With PET-MAD-S 1.6 (machine-learned potential), we obtain for PbSiCSn (P3m1, #156) (remark: without LO-TO splitting) a top optical phonon of 769 cm-1. With DFT-LDA, we obtain for kagome FeGe a net moment of 0.6 μB/atom. When FeGe (cubic B20, P213) is measured, the saturation moment per atom is 0.5 μB.